Simulation summary

compound & symmetry & system & theory & mean atomic volume [Å³ per atom] & experimental value \\
\hline
trigonal ordered Cs$_{1.5}$Na$_{1.5}$Bi & #156 & - & DFT-PBEsol & 44 & - \\
IrSn & R-3m & - & OFR2 & 18 & IrSn (P63/mmc): volume = 19.05 Å³/atom (diffraction) \\
cubic CS$_2$ & #205 & pressure: 2 GPa & PET-OMat-S+D3(BJ) (machine-learned potential) & 22 & - \\
tetragonal Cs$_2$I$_6$InLu & #139 & - & DFT-r2SCAN & 50 & - \\